Computed values

[revPBE] Ga2NP (space group P3m1, no. 156), -2% isotropic strain within the (0001) plane: density of states within about 0.2 eV of the Fermi level = 0.091 states/eV per atom
[revTPSS] LuSc3Ga2Al2O12 (space group R3), -1.2% uniaxial strain along [0001] (remark: doubtful: it includes the strain energy of another functional's geometry): energy relative to the unstrained cell = -1.276 meV/atom
[revTPSS] CoPtSi4 (space group P4/mmm, no. 123) (remark: doubtful: it includes the strain energy of another functional's geometry): energy of formation = -0.51 eV per atom
[PET-MAD-S 1.6 (machine-learned potential)] TiTa2NbAl12 (space group Pmmm) (remark: without LO-TO splitting): top optical phonon = 357 cm⁻¹
[PBE+D3(BJ)] HfS3 (space group P2_1/m, no. 11), +4.5% (001) biaxial strain, out-of-plane dimension fixed: energy relative to the unstrained cell = 35.92 meV/atom, mean in-plane stress, positive in tension = 5.979 GPa
[SevenNet-0 (machine-learned potential)] Cd2Zn3S3Se2 (space group R3m, no. 160), -0.8% isotropic strain within the (0001) plane: energy relative to the unstrained cell = 0.988 meV/atom, mean in-plane stress, positive in tension = -0.832 GPa
[HSEsol] Mg2Zn3S4Se (space group R3m), on the lattice of Cd2Zn3S4Se: theoretical band gap = 2.60 eV
[PBE] MgCd3Se4 (space group Amm2, no. 38), uniaxial [100] strain of +3%: longest distance from Cd to its first shell of neighbours = 2.699 Å, mean transverse strain = -1.055 %
[r2SCAN] Sr3ZrSn2O9 (space group P-3m1): volume = 13.7 Å³ per atom
[SevenNet-l3i5 (machine-learned potential)] MoS2, 2D sheet, strained -0.8% along both in-plane axes: lowest optical phonon at the zone centre (negative if imaginary) = 246.1 cm⁻¹
[PBEsol] wurtzite BeTe (space group P63mc), +0.75% uniaxial strain along [11-20]: static permittivity = 8.4
[SevenNet-l3i5 (machine-learned potential)] CdZnSi2O6 (space group R3, no. 146): lowest optical phonon at the zone centre (negative if imaginary) = 97.27 cm⁻¹
[PBEsol] Ni2AgCuAl2 (space group Amm2, no. 38), +2.4% isotropic strain within the (001) plane: density of states within about 0.2 eV of the Fermi level = 0.399 states/eV per atom, energy relative to the unstrained cell = 14.23 meV/atom, mean in-plane stress, positive in tension = 6.055 GPa
[PET-OMat-S (machine-learned potential)] Cd5S2Se3 (space group I-4m2, no. 119): volume = 28.3 Å³ per atom
[PET-OMat-S (machine-learned potential)] HfNb3Si4 (space group Pm, no. 6), uniaxial [100] strain of -1.2%: energy relative to the unstrained cell = 1.994 meV/atom, uniaxial stress, positive in tension = -3.426 GPa
[PBE] BaSrCl4 (space group P4/mmm, no. 123): theoretical smallest direct gap = 5.145 eV
[PBE] Ga3AlN3P (space group P3m1), +0.75% biaxial strain in the (0001) plane: strain normal to the (0001) plane = -0.357 %
[PBE] Ba2TiPbO6 (space group Amm2, no. 38), -0.75% isotropic strain within the (001) plane: volume = 15.0 Å³ per atom
[PBE] LuCuNBr (space group P3m1): theoretical smallest direct gap = 1.963 eV
[PBE] TiMo2Co2Si3 (space group Cmcm, no. 63): density of states within about 0.4 eV of the Fermi level = 0.530 states/eV per atom
[GFN1-xTB (tight binding)] TiO2 (space group P3221): volume = 17.0 Å³ per atom [experiment: TiO2 (P42/mnm): volume 10.41 Å³/atom (diffraction)]
[CHGNet 0.3.0 (machine-learned potential)] NbMoO5 (space group Amm2, no. 38), P = 6 GPa: volume = 13.7 Å³ per atom
[GLLB-SC] BaPbZr2O6 (space group P4/mmm, no. 123): theoretical band gap = 6.03 eV
[WC] Ta3TiSi8 (space group C222), +2.4% uniaxial strain along [010]: volume = 14.4 Å³ per atom
[revPBE] RbKCuBr4 (space group I-4m2, no. 119) (remark: doubtful: the run may have ended in a false, metastable or unconverged electronic or spin state): largest spin moment on one atom = 0.000 μB
[r2SCAN] WMoTe4 (space group P21/m), -0.8% biaxial strain in the (001) plane: density of states within about 0.4 eV of the Fermi level = 0.279 states/eV per atom
[SevenNet-l3i5 (machine-learned potential)] Li2NF (space group P-6m2), at 5 GPa (remark: doubtful: it relaxed to a cell whose proportions differ from the given one's by over 8%): volume = 8.9 Å³ per atom
[PBEsol] CdSn2O3 (space group C2/m, no. 12), ε = +2.4% along [010], all other strain components zero: hole mass (harmonic mean over directions) = 1.532 m_e
[PBE] GaSb (space group P63mc), on the lattice of InSb: bulk modulus = 16 GPa [experiment: unstrained GaSb (F-43m): bulk modulus 57.92 GPa]
[PBE] Lu4Se3S (space group Pm-3m, no. 221) (remark: doubtful): density of states within about 0.2 eV of the Fermi level = 0.426 states/eV per atom
[PBEsol] Ta4CN (space group P31m, no. 157): lattice constant a = 5.312 Å, lattice constant c = 9.805 Å, density = 15.59 g/cm³, mean distance to the nearest neighbour = 2.151 Å, shortest distance from N to its first shell of neighbours = 2.141 Å, longest distance from N to its first shell of neighbours = 2.164 Å
[PBEsol] PbSiBi2 (space group P3m1, no. 156): energy of formation = 0.35 eV per atom